PBEsol+D3(BJ) gives Sn2CSiO8 (C2, No. 5) (biaxially strained by +3% in the (100) plane, cell otherwise fixed) an electron band mass of 0.75 m_0.
DFT (PBE) predicts that hcp Sn (P63/mmc, No. 194) (pressure: 1.5 GPa) has a lattice parameter a of 3.376 angstrom, a c-axis lattice parameter of 5.424 angstrom, a crystallographic density Dx of 7.362 g/cm^3, an avg. NN distance rNN of 3.340 angstrom, a smallest first-neighbour distance of tin of 3.340 angstrom and a longest Sn–neighbour distance in the first coordination sphere of 3.376 angstrom. When Sn (β (white, body-centred tetragonal), I41/amd) at ambient pressure is measured, the density is 7.29 g/cm³.
DFT (PBEsol) predicts that YAl4BN6 (P3m1) has an electron band mass of 0.39 m_0.
HSE06@PBE gives fergusonite YNbO4 (C2/c) (+2.25% uniaxial strain along [001]) a calculated energy gap of 5.63 eV. As measured, unstrained YNbO4 (monoclinic fergusonite, C2/c) has a band gap of 4.55 eV (powder, UV-vis diffuse reflectance).
optB88-vdW predicts that ordered W0.25Mo0.75Se2 (Pmm2, No. 25) ((010) in-plane biaxial strain of -1.5%) has a calculated energy gap of 0.96 eV.
BLYP gives Cs2MnSnTe4 (Fddd, No. 70) (uniaxial [010] strain of +1.2%) a magnetization M of 0.62 μB per atom.
DFT (r2SCAN) predicts that ordered Sc0.5In0.5N (P-3m1, No. 164) has a V/N of 12.1 Å3/atom.
MEAM (force field) gives MnFe4Co3 (Cmm2) (+1.5% biaxial strain in the (001) plane, other dimensions held) an energy difference ΔE with respect to the unstrained lattice of 6.612 meV atom⁻¹ and an avg. in-plane stress (+ = tension) of 5.897 GPa.
LAK predicts that NbW3S4Se4 (Pm, No. 6) (uniaxial [010] strain of +1.5%) has a density of states within about 0.4 eV of the Fermi energy of 0.220 states/eV per atom.
SCAN gives LiBiSn2O6 (R3, No. 146) (pressure: 8 GPa) an electron band mass of 0.78 m_0.
DFT (PBE) predicts that PbSiCSn (R3m, No. 160) has a density of states within about 0.2 eV of the Fermi energy of 0.351 states/eV per atom and an avg. Fermi velocity vF of 8.538 10⁵ m/s.
LDA (VWN) predicts that Li2BiNbO6 (R-3, No. 148) has an orientationally averaged effective hole mass (harmonic average) of 2.032 m_0.
DFT (r2SCAN) predicts that WMo2GeSi5 (Cm, No. 8) has a V/N of 13.7 Å3/atom.
HSE06@PBE predicts that ordered Cd0.5Zn0.5SnO2 (P4mm, No. 99) has a calculated minimum vertical band gap of 1.812 eV.
PBE+D3 predicts that ordered Cd0.5Hg0.5Se (Pmn21, No. 31) has a calculated energy gap of 0.00 eV.
DFT (PBE) gives AgLaO2 (R-3m, No. 166) a V/N of 16.4 Å3/atom.